Simulation summary

Calculations on Mg2OSe (Pmmn) with Boltzmann equation in r²SCAN yield a proportion of κ_L due to wave-like phonon tunnelling at room temperature (Boltzmann equation, r2SCAN) of 4.48 %, a κ_ph anisotropy ratio (max/min, 300 K, r2SCAN-BTE) of 1.98, a minimum over directions of the lattice thermal conductivity κ_l at room temperature from r2SCAN Boltzmann transport of 5.61 W/(m·K), an average phonon broadening relative to mode frequency at room temperature from the BTE with the r2SCAN functional of 2.01 %, a r2SCAN BTE lattice thermal conductivity at room temperature, averaged over x, y and z of 7.72 W/(m·K) and a r²SCAN κ_l,avg at room temperature and grain size d = 20 nm of 4.15 W/(m·K).
With Boltzmann equation in r²SCAN, we obtain for spinel MgRh2O4 a proportion of κ_L due to wave-like phonon tunnelling at room temperature (Boltzmann equation, r2SCAN) of 1.00 %, a κ_ph anisotropy ratio (max/min, 300 K, r2SCAN-BTE) of 1.00, a minimum over directions of the lattice thermal conductivity κ_l at room temperature from r2SCAN Boltzmann transport of 55.88 W/(m·K), an average phonon broadening relative to mode frequency at room temperature from the BTE with the r2SCAN functional of 0.50 % and a directionally averaged lattice contribution to the thermal conductivity at room temperature (DFT, r2SCAN) of 55.9 W/(m·K).
With Boltzmann equation in r²SCAN+rVV10, we obtain for CdSbS2Br (C2/m) a proportion of κ_L due to wave-like phonon tunnelling at room temperature (Boltzmann equation, r2SCAN) of 22.31 %, a κ_ph anisotropy ratio (max/min, 300 K, r2SCAN-BTE) of 2.59, a minimum over directions of the lattice thermal conductivity κ_l at room temperature from r2SCAN Boltzmann transport of 0.64 W/(m·K), an average phonon broadening relative to mode frequency at room temperature from the BTE with the r2SCAN functional of 6.20 % and a r2SCAN BTE lattice thermal conductivity at room temperature, averaged over x, y and z of 1.03 W/(m·K).
Calculations on P2Se3 (P21/c) with Boltzmann equation in r²SCAN+rVV10 (remark: relaxed again to a volume 10% larger than its try's) yield a proportion of κ_L due to wave-like phonon tunnelling at room temperature (Boltzmann equation, r2SCAN) of 4.16 %, a κ_ph anisotropy ratio (max/min, 300 K, r2SCAN-BTE) of 7.09, a lowest directional κ_L at room temperature (r2SCAN+vdW) of 0.79 W/(m·K), a mean relative phonon linewidth at room temperature (dispersion-corrected r2SCAN) of 1.0 % and a r2SCAN BTE lattice thermal conductivity at room temperature, averaged over x, y and z of 2.93 W/(m·K).
Calculations on Sc7In3N2 (Cmmm) with Boltzmann equation in r²SCAN yield a proportion of κ_L due to wave-like phonon tunnelling at room temperature (Boltzmann equation, r2SCAN) of 2.36 % and an average phonon broadening relative to mode frequency at room temperature from the BTE with the r2SCAN functional of 0.73 %.
With Boltzmann equation in r²SCAN+rVV10, we obtain for ErSiO (R-3m) a proportion of κ_L due to wave-like phonon tunnelling at room temperature (Boltzmann equation, r2SCAN) of 0.58 %, a κ_ph anisotropy ratio (max/min, 300 K, r2SCAN-BTE) of 2.34, a minimum over directions of the lattice thermal conductivity κ_l at room temperature from r2SCAN Boltzmann transport of 8.15 W/(m·K), an average phonon broadening relative to mode frequency at room temperature from the BTE with the r2SCAN functional of 0.98 % and an isotropically averaged lattice contribution to the thermal conductivity at room temperature (vdW-corrected r2SCAN) of 15.42 W/(m·K).
With Boltzmann equation in r²SCAN, we obtain for ZnBe2Se3 (Cc) a proportion of κ_L due to wave-like phonon tunnelling at room temperature (Boltzmann equation, r2SCAN) of 0.63 %, a κ_ph anisotropy ratio (max/min, 300 K, r2SCAN-BTE) of 1.16, a minimum over directions of the lattice thermal conductivity κ_l at room temperature from r2SCAN Boltzmann transport of 17.52 W/(m·K), an average phonon broadening relative to mode frequency at room temperature from the BTE with the r2SCAN functional of 0.55 %, a r2SCAN BTE lattice thermal conductivity at room temperature, averaged over x, y and z of 19.27 W/(m·K) and a r²SCAN κ_l,avg at room temperature and grain size d = 20 nm of 3.51 W/(m·K).
Calculations on PbS (Pnma) with Boltzmann equation in r²SCAN+rVV10 yield a proportion of κ_L due to wave-like phonon tunnelling at room temperature (Boltzmann equation, r2SCAN) of 10.00 %, a κ_ph anisotropy ratio (max/min, 300 K, r2SCAN-BTE) of 2.80, a minimum over directions of the lattice thermal conductivity κ_l at room temperature from r2SCAN Boltzmann transport of 0.83 W/(m·K), an average phonon broadening relative to mode frequency at room temperature from the BTE with the r2SCAN functional of 5.20 % and a r2SCAN BTE lattice thermal conductivity at room temperature, averaged over x, y and z of 1.78 W/(m·K). Experiment gives PbS (Fm-3m) a thermal conductivity of 2.5 W/(m K) (300 K, experimental lattice conductivity quoted from El-Sharkawy 1983).
Calculations on Ba2TeCl2 (P-3m1) with Boltzmann equation in r²SCAN yield a proportion of κ_L due to wave-like phonon tunnelling at room temperature (Boltzmann equation, r2SCAN) of 2.78 %, a lattice thermal conductivity anisotropy κ_max/κ_min at room temperature (r2SCAN) of 1.05, a lowest directional κ_L at room temperature (r2SCAN) of 2.61 W/(m·K), a r2SCAN average phonon linewidth-to-frequency ratio at room temperature of 2.0 % and a r2SCAN BTE lattice thermal conductivity at room temperature, averaged over x, y and z of 2.65 W/(m·K).
With Boltzmann equation in r²SCAN, we obtain for Bi2Al4O9 (Pbam) a proportion of κ_L due to wave-like phonon tunnelling at room temperature (Boltzmann equation, r2SCAN) of 5.66 %, a κ_ph anisotropy ratio (max/min, 300 K, r2SCAN-BTE) of 1.23, a lowest directional κ_L at room temperature (r2SCAN) of 7.70 W/(m·K), an average phonon broadening relative to mode frequency at room temperature from the BTE with the r2SCAN functional of 1.19 % and a r2SCAN BTE lattice thermal conductivity at room temperature, averaged over x, y and z of 8.77 W/(m·K).
With Boltzmann equation in r²SCAN+rVV10, we obtain for ordered Mg0.2Zn0.8Te (I-4m2) a proportion of κ_L due to wave-like phonon tunnelling at room temperature (Boltzmann equation, r2SCAN) of 1.14 %, a maximum-to-minimum directional phonon thermal conductivity ratio at room temperature from vdW-corrected r²SCAN of 1.58, a lowest directional κ_L at room temperature (r2SCAN+vdW) of 8.64 W/(m·K), a mean relative phonon linewidth at room temperature (dispersion-corrected r2SCAN) of 1.1 % and a r2SCAN BTE lattice thermal conductivity at room temperature, averaged over x, y and z of 11.96 W/(m·K).
With Boltzmann equation in r²SCAN+rVV10, we obtain for MgZnSn2As4 (I-4) a proportion of κ_L due to wave-like phonon tunnelling at room temperature (Boltzmann equation, r2SCAN) of 0.72 %, a κ_ph anisotropy ratio (max/min, 300 K, r2SCAN-BTE) of 1.02, a minimum over directions of the lattice thermal conductivity κ_l at room temperature from r2SCAN Boltzmann transport of 12.22 W/(m·K), an average phonon broadening relative to mode frequency at room temperature from the BTE with the r2SCAN functional of 0.81 % and an isotropically averaged lattice contribution to the thermal conductivity at room temperature (vdW-corrected r2SCAN) of 12.3 W/(m·K).
Calculations on scheelite-type SrMoO4 (I41/a) with Boltzmann equation in r²SCAN yield a proportion of κ_L due to wave-like phonon tunnelling at room temperature (Boltzmann equation, r2SCAN) of 7.48 %, a κ_ph anisotropy ratio (max/min, 300 K, r2SCAN-BTE) of 1.17, a minimum over directions of the lattice thermal conductivity κ_l at room temperature from r2SCAN Boltzmann transport of 3.31 W/(m·K), an average phonon broadening relative to mode frequency at room temperature from the BTE with the r2SCAN functional of 2.13 %, a r2SCAN BTE lattice thermal conductivity at room temperature, averaged over x, y and z of 3.69 W/(m·K) and a r²SCAN κ_l,avg at room temperature and grain size d = 50 nm of 2.6 W/(m·K). As measured, it has a thermal conductivity of 0.04 W/(cm K) (scheelite, single crystal, along a).
With Boltzmann equation in r²SCAN, we obtain for Mg3N2 (Ia-3) a proportion of κ_L due to wave-like phonon tunnelling at room temperature (Boltzmann equation, r2SCAN) of 7.22 %, a κ_ph anisotropy ratio (max/min, 300 K, r2SCAN-BTE) of 1.00, a minimum over directions of the lattice thermal conductivity κ_l at room temperature from r2SCAN Boltzmann transport of 14.47 W/(m·K), an average phonon broadening relative to mode frequency at room temperature from the BTE with the r2SCAN functional of 1.07 %, a r2SCAN BTE lattice thermal conductivity at room temperature, averaged over x, y and z of 14.47 W/(m·K) and a r²SCAN κ_l,avg at room temperature and grain size d = 20 nm of 4.74 W/(m·K).
Calculations on La3ScO6 (R-3) with Boltzmann equation in r²SCAN yield a proportion of κ_L due to wave-like phonon tunnelling at room temperature (Boltzmann equation, r2SCAN) of 7.83 %, a κ_ph anisotropy ratio (max/min, 300 K, r2SCAN-BTE) of 1.14, a minimum over directions of the lattice thermal conductivity κ_l at room temperature from r2SCAN Boltzmann transport of 4.90 W/(m·K), an average phonon broadening relative to mode frequency at room temperature from the BTE with the r2SCAN functional of 2.72 %, a r2SCAN BTE lattice thermal conductivity at room temperature, averaged over x, y and z of 5.35 W/(m·K) and a r²SCAN κ_l,avg at room temperature and grain size d = 20 nm of 1.99 W/(m·K).
Calculations on Sn2SiS6 (C2/c) with Boltzmann equation in r²SCAN+rVV10 yield a proportion of κ_L due to wave-like phonon tunnelling at room temperature (Boltzmann equation, r2SCAN) of 23.71 %, a κ_ph anisotropy ratio (max/min, 300 K, r2SCAN-BTE) of 1.89, a minimum over directions of the lattice thermal conductivity κ_l at room temperature from r2SCAN Boltzmann transport of 0.60 W/(m·K), an average phonon broadening relative to mode frequency at room temperature from the BTE with the r2SCAN functional of 3.98 % and a r2SCAN BTE lattice thermal conductivity at room temperature, averaged over x, y and z of 0.82 W/(m·K).
With Boltzmann equation in r²SCAN, we obtain for HgBe2Se3 (Cc) a proportion of κ_L due to wave-like phonon tunnelling at room temperature (Boltzmann equation, r2SCAN) of 5.08 %, an average phonon broadening relative to mode frequency at room temperature from the BTE with the r2SCAN functional of 1.67 % and a r2SCAN BTE lattice thermal conductivity at room temperature, averaged over x, y and z of 3.15 W/(m·K).
Calculations on PbSe2 (Fd-3m) with Boltzmann equation in r²SCAN yield a proportion of κ_L due to wave-like phonon tunnelling at room temperature (Boltzmann equation, r2SCAN) of 17.29 % and an average phonon broadening relative to mode frequency at room temperature from the BTE with the r2SCAN functional of 4.93 %.
Calculations on thortveitite-type In2Si2O7 with Boltzmann equation in r²SCAN yield a proportion of κ_L due to wave-like phonon tunnelling at room temperature (Boltzmann equation, r2SCAN) of 2.81 %, a lattice thermal conductivity anisotropy κ_max/κ_min at room temperature (r2SCAN) of 1.41, a lowest directional κ_L at room temperature (r2SCAN) of 7.71 W/(m·K), a r2SCAN average phonon linewidth-to-frequency ratio at room temperature of 1.6 % and a r2SCAN BTE lattice thermal conductivity at room temperature, averaged over x, y and z of 9.19 W/(m·K).
With Boltzmann equation in r²SCAN, we obtain for Ga2SiSe (I-42d) a proportion of κ_L due to wave-like phonon tunnelling at room temperature (Boltzmann equation, r2SCAN) of 1.19 %, a κ_ph anisotropy ratio (max/min, 300 K, r2SCAN-BTE) of 1.10, a minimum over directions of the lattice thermal conductivity κ_l at room temperature from r2SCAN Boltzmann transport of 10.70 W/(m·K), an average phonon broadening relative to mode frequency at room temperature from the BTE with the r2SCAN functional of 0.83 % and a directionally averaged lattice contribution to the thermal conductivity at room temperature (DFT, r2SCAN) of 11.41 W/(m·K).
With Boltzmann equation in r²SCAN, we obtain for SrTiGeO5 (P21/c) a proportion of κ_L due to wave-like phonon tunnelling at room temperature (Boltzmann equation, r2SCAN) of 17.24 %, a κ_ph anisotropy ratio (max/min, 300 K, r2SCAN-BTE) of 1.56, a minimum over directions of the lattice thermal conductivity κ_l at room temperature from r2SCAN Boltzmann transport of 3.21 W/(m·K), an average phonon broadening relative to mode frequency at room temperature from the BTE with the r2SCAN functional of 2.58 % and a r2SCAN BTE lattice thermal conductivity at room temperature, averaged over x, y and z of 3.99 W/(m·K).
Calculations on MgTeO4 (P2/c) with Boltzmann equation in r²SCAN yield a proportion of κ_L due to wave-like phonon tunnelling at room temperature (Boltzmann equation, r2SCAN) of 2.26 %, a κ_ph anisotropy ratio (max/min, 300 K, r2SCAN-BTE) of 1.65, a lowest directional κ_L at room temperature (r2SCAN) of 10.29 W/(m·K), an average phonon broadening relative to mode frequency at room temperature from the BTE with the r2SCAN functional of 1.02 % and a r2SCAN BTE lattice thermal conductivity at room temperature, averaged over x, y and z of 12.60 W/(m·K).
Calculations on Be2PbSiAs4 (I-4) with Boltzmann equation in r²SCAN yield a proportion of κ_L due to wave-like phonon tunnelling at room temperature (Boltzmann equation, r2SCAN) of 0.17 % and a r2SCAN average phonon linewidth-to-frequency ratio at room temperature of 0.4 %.
Calculations on Ag2InGaTe4 (I-4) with Boltzmann equation in r²SCAN yield a proportion of κ_L due to wave-like phonon tunnelling at room temperature (Boltzmann equation, r2SCAN) of 4.60 %, a κ_ph anisotropy ratio (max/min, 300 K, r2SCAN-BTE) of 1.03, a minimum over directions of the lattice thermal conductivity κ_l at room temperature from r2SCAN Boltzmann transport of 1.64 W/(m·K), an average phonon broadening relative to mode frequency at room temperature from the BTE with the r2SCAN functional of 4.01 % and a directionally averaged lattice contribution to the thermal conductivity at room temperature (DFT, r2SCAN) of 1.67 W/(m·K).
Calculations on ordered Ta0.5Nb0.5O2 (C2/m) with Boltzmann equation in r²SCAN yield a proportion of κ_L due to wave-like phonon tunnelling at room temperature (Boltzmann equation, r2SCAN) of 1.88 %, a κ_ph anisotropy ratio (max/min, 300 K, r2SCAN-BTE) of 1.65, a minimum over directions of the lattice thermal conductivity κ_l at room temperature from r2SCAN Boltzmann transport of 8.97 W/(m·K), an average phonon broadening relative to mode frequency at room temperature from the BTE with the r2SCAN functional of 1.14 % and a directionally averaged lattice contribution to the thermal conductivity at room temperature (DFT, r2SCAN) of 11.3 W/(m·K).
With Boltzmann equation in r²SCAN+rVV10, we obtain for zinc-blende BeTe a proportion of κ_L due to wave-like phonon tunnelling at room temperature (Boltzmann equation, r2SCAN) of 0.26 %, a κ_ph anisotropy ratio (max/min, 300 K, r2SCAN-BTE) of 1.00, a minimum over directions of the lattice thermal conductivity κ_l at room temperature from r2SCAN Boltzmann transport of 83.41 W/(m·K), an average phonon broadening relative to mode frequency at room temperature from the BTE with the r2SCAN functional of 0.20 % and a r2SCAN BTE lattice thermal conductivity at room temperature, averaged over x, y and z of 83.41 W/(m·K).
With Boltzmann equation in r²SCAN, we obtain for SrTeO4 (Pbcn) a proportion of κ_L due to wave-like phonon tunnelling at room temperature (Boltzmann equation, r2SCAN) of 7.09 %, a κ_ph anisotropy ratio (max/min, 300 K, r2SCAN-BTE) of 2.19, a lowest directional κ_L at room temperature (r2SCAN) of 1.80 W/(m·K), an average phonon broadening relative to mode frequency at room temperature from the BTE with the r2SCAN functional of 1.84 % and a r2SCAN BTE lattice thermal conductivity at room temperature, averaged over x, y and z of 3.00 W/(m·K).
With Boltzmann equation in r²SCAN, we obtain for ordered Sc2Te2.5Se0.5 (C2/m) a proportion of κ_L due to wave-like phonon tunnelling at room temperature (Boltzmann equation, r2SCAN) of 5.00 % and an average phonon broadening relative to mode frequency at room temperature from the BTE with the r2SCAN functional of 2.10 %.
With Boltzmann equation in r²SCAN, we obtain for monoclinic La2SiO5 a proportion of κ_L due to wave-like phonon tunnelling at room temperature (Boltzmann equation, r2SCAN) of 15.45 %, a κ_ph anisotropy ratio (max/min, 300 K, r2SCAN-BTE) of 1.37, a minimum over directions of the lattice thermal conductivity κ_l at room temperature from r2SCAN Boltzmann transport of 2.65 W/(m·K), an average phonon broadening relative to mode frequency at room temperature from the BTE with the r2SCAN functional of 2.59 % and a directionally averaged lattice contribution to the thermal conductivity at room temperature (DFT, r2SCAN) of 3.09 W/(m·K).
Calculations on Bi4CdTe7 (P-3m1) with Boltzmann equation in r²SCAN+rVV10 yield a proportion of κ_L due to wave-like phonon tunnelling at room temperature (Boltzmann equation, r2SCAN) of 15.14 %, an average phonon broadening relative to mode frequency at room temperature from the BTE with the r2SCAN functional of 3.26 % and a r2SCAN BTE lattice thermal conductivity at room temperature, averaged over x, y and z of 1.11 W/(m·K).
With Boltzmann equation in r²SCAN+rVV10, we obtain for ZnAlSbTe (R3m) a proportion of κ_L due to wave-like phonon tunnelling at room temperature (Boltzmann equation, r2SCAN) of 0.32 %, a κ_ph anisotropy ratio (max/min, 300 K, r2SCAN-BTE) of 1.11, a minimum over directions of the lattice thermal conductivity κ_l at room temperature from r2SCAN Boltzmann transport of 15.23 W/(m·K), an average phonon broadening relative to mode frequency at room temperature from the BTE with the r2SCAN functional of 0.66 % and a r2SCAN BTE lattice thermal conductivity at room temperature, averaged over x, y and z of 16.34 W/(m·K).
Calculations on La(CN2)F (Cmcm) with Boltzmann equation in r²SCAN yield a proportion of κ_L due to wave-like phonon tunnelling at room temperature (Boltzmann equation, r2SCAN) of 10.53 %, a κ_ph anisotropy ratio (max/min, 300 K, r2SCAN-BTE) of 1.17, a minimum over directions of the lattice thermal conductivity κ_l at room temperature from r2SCAN Boltzmann transport of 2.73 W/(m·K), an average phonon broadening relative to mode frequency at room temperature from the BTE with the r2SCAN functional of 3.29 %, a r2SCAN BTE lattice thermal conductivity at room temperature, averaged over x, y and z of 2.98 W/(m·K) and a r²SCAN κ_l,avg at room temperature and grain size d = 20 nm of 1.8 W/(m·K).